Computed values

At the PBEsol level, zirconium silicon sulfide (ZrSiS) (P4/nmm, #129) (-3% (110) biaxial strain, out-of-plane dimension fixed) (remark: without LO-TO splitting) shows a top optical phonon of 439 cm-1. Experimentally, unstrained ZrSiS (tetragonal PbFCl-type, P4/nmm) has a highest zone-centre phonon of 347 cm⁻¹ (single crystal, 300 K, Raman spectroscopy).
According to r²SCAN, Nb2TiCrN4 (Imma) has a volume of 10.0 Å³/atom.
At the MACE-MPA-0 (machine-learned potential) level, quaternary Heusler CrFeCoGe ((001) plane strained biaxially by -0.8%) shows a volume of 11.7 Å³/atom.
At the PBEsol level, RbLiCuSe<sub>2</sub> (I-4m2, #119) shows a volume of 22.2 Å³/atom.
According to v2-sregTM, α-Ta2C (P-3m1) (-3% biaxial strain in the (10-10) plane) (remark: doubtful) has a mean Fermi velocity of 4.252 10⁵ m/s.
At the HSE06 level, Ge<sub>3</sub>Si<sub>6</sub>C (Imm2, #44) shows a calculated band gap of 0.59 eV.
According to LDA, FePt3 (P4/mmm) (remark: not the ground state) has a net moment of 0.85 μB/atom. As measured, FePt3 (disordered fcc, Fm-3m) has a saturation moment per atom of 1 μB (disordered by cold working, low temperature).
At the HSE06+BSE level, sulfurous oxychloride (SOCl<sub>2</sub>) (P2<sub>1</sub>/m, #11) shows a binding energy of the lowest direct exciton of 2.260 eV, an energy of the lowest bright exciton of 2.622 eV and a refractive index at 589 nm with excitons of 1.966.
At the optPBE-vdW level, MgNi2O3 (C2/m) (remark: doubtful) shows a largest spin moment on one atom of 1.465 μB.
At the LDA level, Cu<sub>2</sub>MoI<sub>6</sub> (R-3, #148) shows a net moment of 0.22 μB/atom.
At the r²SCAN level, CdAl2Te4 (P-42m) (remark: doubtful) shows a hole mass (harmonic mean over directions) of 0.636 m_e.
At the r²SCAN level, Ba2HgBi2 (Ibam) shows an energy of formation of -0.91 eV/atom.
According to PBEsol, Zr<sub>3</sub>NbSi<sub>2</sub> (Cmcm, #63) has a density of states within about 0.4 eV of the Fermi level of 0.491 states/eV per atom.
According to r2SCAN+rVV10, Ni<sub>2</sub>Cu<sub>3</sub>Ag<sub>3</sub>Al<sub>2</sub> (Pm, #6) (remark: doubtful: it includes the strain energy of another functional's geometry) has an energy of formation of 0.10 eV/atom.
At the HSE06 level, Ca2PdCuP2 (P-6m2) (+1% biaxial strain in the (0001) plane) shows a density of states within about 0.2 eV of the Fermi level of 0.142 states/eV per atom.
According to RPA@PBEsol, InTi<sub>2</sub>C (R-3m, #166) (remark: doubtful: it includes the strain energy of another functional's geometry) has an energy of formation of -0.71 eV/atom.
At the HSE06 level, Ta5Nb4 (Fmmm) shows a density of states within about 0.2 eV of the Fermi level of 1.033 states/eV per atom.
At the BEEF-vdW level, Y<sub>4</sub>Pb<sub>5</sub>Ge (C2/m, #12) shows a calculated band gap of 0.00 eV.
At the optB88-vdW+SOC level, MnCo<sub>2</sub>Al (Fm-3m, #225) ((110) plane strained biaxially by +1.6%) shows a density of states within about 0.2 eV of the Fermi level of 0.535 states/eV per atom, a largest spin moment on one atom of 2.612 μB and a largest orbital moment on one atom, in size of 0.017 μB.
According to r²SCAN, MnAu<sub>6</sub>Ag<sub>2</sub> (C2/m, #12) ((100) plane strained biaxially by -2.4%) has a density of states within about 0.2 eV of the Fermi level of 0.267 states/eV per atom, a largest spin moment on one atom of 4.380 μB and a mean in-plane stress, positive in tension of -3.333 GPa.
At the r²SCAN level, ordered In<sub>0.8</sub>Ga<sub>0.2</sub>Sb (R-3m, #166) (at 3 gigapascals) shows a calculated band gap of 0.00 eV. Experiment gives In0.8Ga0.2Sb (alloy, F-43m) at ambient pressure a band gap of 0.23 eV (polycrystal, 300 K, electrical and optical).
According to PBEsol, Hf<sub>3</sub>WSi<sub>2</sub>C<sub>6</sub> (P3m1, #156) has a volume of 13.4 Å³/atom.
At the rev-vdW-DF2 level, MgCd<sub>5</sub>Se<sub>2</sub>Te<sub>4</sub> (P3m1, #156) shows a mean electron mass of 0.07 m_e.
According to SevenNet-0 (machine-learned potential), Cs6H2ClF3 (Cm) has a bulk modulus of 13 GPa.
According to r²SCAN, LiSr<sub>2</sub>AuO<sub>4</sub> (P4/mmm, #123) has a volume of 14.0 Å³/atom.
At the PBEsol level, RhZn<sub>7</sub> (Fm-3m, #225) (cell parameters taken from RhPd<sub>7</sub>) shows a longitudinal speed of sound in a polycrystal of 4.072 km/s, a transverse speed of sound in a polycrystal of 2.007 km/s and an elastic Debye temperature of 275.9 K.
According to r2SCAN+D3(BJ), Hf<sub>3</sub>Zr<sub>2</sub>VN<sub>6</sub> (P3m1, #156) has a density of states within about 0.4 eV of the Fermi level of 0.394 states/eV per atom.
At the r2SCAN+D3(BJ) level, InHBrI (P3m1, #156) shows a volume of 23.2 Å³/atom.
At the SG4 level, W<sub>2</sub>Mo<sub>2</sub>SeTe<sub>7</sub> (P3m1, #156) shows a calculated band gap of 0.48 eV.
According to LDA, CuAl<sub>2</sub>PSe<sub>2</sub> (I-4m2, #119) has a volume of 20.6 Å³/atom.
According to PBEsol+D3(BJ), ZnCu2SiTe3S (Pc) has an energy of formation of -0.18 eV/atom.
At the r²SCAN level, SrBi<sub>2</sub>TiO<sub>6</sub> (R3, #146) shows a lattice constant a of 5.912 Å, a lattice constant c of 14.79 Å, a density of 7.227 g/cm³ and a mean distance to the nearest neighbour of 2.098 Å.